Ag2Hg2P2Se5S3 (P1) by PBEsol (remark: doubtful) => static dielectric constant ε0 14.6
Cs2NaTlF6 (Fm-3m) by r2SCAN => static dielectric constant ε0 7.2
BeZn3S2Se2 (R3m) by r2SCAN => static dielectric constant ε0 8.6
Tl3NbO4 (Imm2), at a pressure of 4 GPa by PBEsol => static dielectric constant ε0 18.4
CdZn2Te3 (P31m) by PBEsol (remark: doubtful) => static dielectric constant ε0 11.3
CsMgZnBO3Br2 (R3) by PBEsol => static dielectric constant ε0 4.8
spinel CdAl2O4 (Fd-3m) by r2SCAN+D3(BJ) => static dielectric constant ε0 9.0
CdAl2SeTe3 (P1) by r2SCAN+D3(BJ)-ATM => static dielectric constant ε0 9.4
TiSi3C4 (Amm2) by PBEsol => static dielectric constant ε0 15.3
15R-ZnS (R3m), +1.6% biaxial strain in the (0001) plane by PBEsol => static dielectric constant ε0 9.1 [measured: unstrained ZnS (F-43m): static permittivity = 8.9 (300 K, oscillator fit to infrared reflectivity)]
Cd5MgS4Se2 (Pmm2) by PBEsol (remark: doubtful) => static dielectric constant ε0 9.6
Sr4SSe3 (Cmmm), lattice fixed to that of Ba4SSe3 by r2SCAN => static dielectric constant ε0 18.8
Zn4SiGeO8 (F-43m) by PBEsol => static dielectric constant ε0 12.6
CsHO (Cmc21), lattice fixed to that of RbHO by PBEsol => static dielectric constant ε0 9.6
Sc2AlInO6 (P21/c) by PBEsol => static dielectric constant ε0 29.4
Ba2La2O2SeS2 (C2/m) by PBEsol => static dielectric constant ε0 16.4
Sc4S2TeSeH4 (C2/m) by PBEsol (remark: doubtful) => static dielectric constant ε0 22.4
InScAl3N5 (R3m), +2.4% uniaxial deformation along [0001] by r2SCAN => static dielectric constant ε0 10.3
LiAgPb2Br6 (R3) by r2SCAN => static dielectric constant ε0 18.0
Ba2SrAs2 (P-3m1) by PBEsol (remark: doubtful) => static dielectric constant ε0 21.2
Ruddlesden-Popper Ba2SnO4 (I4/mmm), +2% uniaxial strain along [110] by PBEsol => static dielectric constant ε0 21.3
K2CdGeS4 (C2) by PBEsol => static dielectric constant ε0 11.1
Ba3SrSi2S8 (C2) by r2SCAN => static dielectric constant ε0 10.4
Mg2CdZnO4 (Cm), ε_biax = +1% in the (001) plane, all other strains zero by r2SCAN => static dielectric constant ε0 7.8
In3GaTeS3 (Pm) by PBEsol (remark: doubtful) => static dielectric constant ε0 25.0
AgPbCl3 (Pm) by PBEsol => static dielectric constant ε0 13.4
BiInS3 (P21/m), +0.8% biaxial strain in the (010) plane by PBEsol => static dielectric constant ε0 34.6
Ba2HfPtO6 (Fm-3m) by r2SCAN => static dielectric constant ε0 18.8
Mg5S3SeTe (Imm2), at a pressure of 2 GPa by PBEsol => static dielectric constant ε0 7.0
hexagonal InGaO3 (P63/mmc), uniaxially strained by -2.25% along [11-20], zero transverse strain by r2SCAN => static dielectric constant ε0 11.3
zinc telluride (ZnTe) (P63mc) by r2SCAN => static dielectric constant ε0 10.4 [measured: ZnTe (zincblende, F-43m): static permittivity = 10.4]
AuGaSiSe4 (I-4) by PBEsol (remark: doubtful) => static dielectric constant ε0 13.0